CsSbF6 (R-3): theory against experiment

Lattice constant c. Calculations give 8.36 Å with DFT-PBE, 7.738 Å with DFT (LDA) and 8.077 Å with DFT-PBEsol. In the lab it is 8.261 Å (single crystal, single-crystal X-ray diffraction).

Lattice constant a. Calculations give 7.919 Å with DFT-PBEsol, 8.154 Å with DFT-PBE and 7.568 Å with DFT (LDA). Measurements give 7.904 Å (single crystal, single-crystal X-ray diffraction).

Volume. Calculations give 17.97 Å³/atom with optB86b-vdW, 17.12 Å³/atom with r²SCAN+rVV10, 19.18 Å³/atom with revPBE+D3, 20.68 Å³/atom with CHGNet 0.3.0 (machine-learned potential), 18.27 Å³/atom with SevenNet-0+D3(BJ) (machine-learned potential), 15.99 Å³/atom with DFT (LDA), 19.67 Å³/atom with SevenNet-l3i5 (machine-learned potential), 20.36 Å³/atom with DFT-PBE, 19.89 Å³/atom with PBE0, 19.89 Å³/atom with DFT-HSE06, 18.09 Å³/atom with DFT-r2SCAN, 18.04 Å³/atom with r²SCANh, 18.28 Å³/atom with DFT-PBEsol and 22.17 Å³/atom with RPBE. Measurements give 18.62 Å³/atom (diffraction).